Computed values

Crystal	Space group	Case	expt.	Theory	Remark	Result
GaAl4NAs4	Imm2, #44	at 6 GPa	-	PET-OMAD-S (machine-learned potential)	without LO-TO splitting	highest phonon wavenumber at q = 0 (without LO–TO splitting) 707 cm-1
MgZr3N	Pmmm, #47	-3.6% biaxial strain in the (100) plane, other dimensions held	-	HSE06	without LO-TO splitting	highest phonon wavenumber at q = 0 (without LO–TO splitting) 683 cm-1
Ba2ZnSeO6	Fm-3m	-	-	r²SCAN	doubtful: so small a gap may close between the k-points	computed bandgap energy 0.1 eV
SrPdMnSi2	F222, #22	-	-	HSE06	-	computed bandgap energy 0.0 eV
BaNiO3	P63mc	+2% biaxial strain in the (0001) plane	unstrained BaNiO3 (P63mc): volume = 13.20 Å³/atom (diffraction)	r²SCAN	doubtful	average volume per atom 14 Å³ per atom
CaRuCoAs2	I-4m2	-	-	r²SCAN	-	intrinsic resistivity at 300 K 49 uOhm cm
CsKS	F-43m, #216	-	-	WC	doubtful	directionally averaged hole effective mass (harmonic mean) 2.351 m_0
NaAgCdPbO4	I-4	-	-	GGA-PBEsol	-	average volume per atom 17 Å³ per atom
Ca2Pd3Sb	R-3m, #166	-	-	r²SCAN+D3(BJ)	-	formation energy -0.8 eV/atom
Mg2Hg2S2SeTe	Cm, #8	-	-	PBEsol+D3(BJ)	doubtful	directionally averaged hole effective mass (harmonic mean) 0.484 m_0
Ag3SO4F	P-43m, #215	-	-	HSE06	-	formation energy -1.0 eV/atom
LiRb2N	P-4m2, #115	-	-	PET-MAD-S 1.6 (machine-learned potential)	doubtful: it includes the strain energy of another functional's geometry	formation energy 0.6 eV/atom
Ga2AlB2N5	R3m, #160	-	-	PET-OMAD-S (machine-learned potential)	-	lowest zone-centre optic mode frequency (negative when imaginary) 97.22 cm-1
MgZn3Se2STe	Cm, #8	-	-	GGA-PBEsol	-	computed minimum direct band gap 1.157 eV
BaSrCa2O2Se2	P3m1, #156	-	-	LDA	-	average volume per atom 25 Å³ per atom
GaAl2P2As	P3m1, #156	+1% uniaxial strain along [11-20]	-	GGA-PBEsol	-	elastic strain energy 0.749 meV per atom; uniaxial stress (tension positive) 1.178 GPa